Simulation summary

| Formula | Symmetry | Theory | Result | observed |
|---|---|---|---|---|
| W2Ta2SSe7 | P3m1 | PBE+D3(BJ) | density 8.959 g/cm³; mean distance to the nearest neighbour 2.543 Å; lattice constant a 3.338 Å; lattice constant c 25.25 Å; mean distance from the Ta site to its 6 nearest neighbours 2.552 Å | - |
| CoVO4 | Cmmm | PBEsol | density 5.358 g/cm³; mean distance to the nearest neighbour 1.860 Å; lattice constant a 6.161 Å; lattice constant b 6.237 Å; lattice constant c 2.805 Å; mean distance from the Co site to its 6 nearest neighbours 1.855 Å | - |
| ZrSi5C4Ge2 | R3 | r2SCAN | density 4.188 g/cm³; mean distance to the nearest neighbour 2.004 Å; lattice constant a 5.928 Å; lattice constant c 16.61 Å; mean distance from the Zr site to its 4 nearest neighbours 2.420 Å | - |
| Fe7Mn | Cmmm | PBE | density 8.192 g/cm³; mean distance to the nearest neighbour 2.442 Å; lattice constant a 2.818 Å; lattice constant b 3.993 Å; lattice constant c 16.06 Å; mean distance from the Mn site to its 8 nearest neighbours 2.441 Å | - |
| TiTaO4 | I41md | r2SCAN | density 7.121 g/cm³; mean distance to the nearest neighbour 1.975 Å; lattice constant a 6.675 Å; lattice constant c 6.131 Å; mean distance from the Ti site to its 6 nearest neighbours 2.051 Å | - |
| ZnSnP2 | Pmn21 | LDA | density 4.671 g/cm³; mean distance to the nearest neighbour 2.371 Å; lattice constant a 3.972 Å; lattice constant b 7.903 Å; lattice constant c 5.572 Å | ZnSnP2 (chalcopyrite, I-42d): density 4.527 g/cm³ (X-ray) |
| cubic BaZrO3 | Pm-3m | PBE | density 6.077 g/cm³; mean distance to the nearest neighbour 2.289 Å; lattice constant a 4.228 Å; mean distance from the Zr site to its 6 nearest neighbours 2.114 Å | density 6.26 g/cm³ (cubic, theoretical density), a = 4.19 Å |
| CdMgTe2 | P3m1 | PBEsol | density 4.841 g/cm³; mean distance to the nearest neighbour 2.791 Å; lattice constant a 4.565 Å; lattice constant c 7.448 Å; mean distance from the Mg site to its 4 nearest neighbours 2.786 Å | - |
| CsRbI2 | P-3m1 | PBEsol | density 3.761 g/cm³; mean distance to the nearest neighbour 3.708 Å; lattice constant a 5.142 Å; lattice constant c 9.105 Å; mean distance from the I site to its 6 nearest neighbours 3.742 Å | - |
| CrSb2 | Pnnm | PBEsol | density 7.643 g/cm³; mean distance to the nearest neighbour 2.658 Å; lattice constant a 6.036 Å; lattice constant b 6.771 Å; lattice constant c 3.142 Å; mean distance from the Cr site to its 6 nearest neighbours 2.660 Å | density 7.25 g/cm³ (loellingite, 80 K), a = 6.027, b = 6.874, c = 3.272 Å (diffraction, on the paper's own axes) |
| PdNi2 | I4/mmm | PBEsol | density 10.42 g/cm³; mean distance to the nearest neighbour 2.477 Å; lattice constant a 2.615 Å; lattice constant c 10.43 Å; mean distance from the Pd site to its 12 nearest neighbours 2.606 Å | - |
| BaAl2TiO6 | R32 | PBE | density 4.975 g/cm³; mean distance to the nearest neighbour 1.937 Å; lattice constant a 5.348 Å; lattice constant c 13.54 Å; mean distance from the Ti site to its 3 nearest neighbours 1.907 Å | - |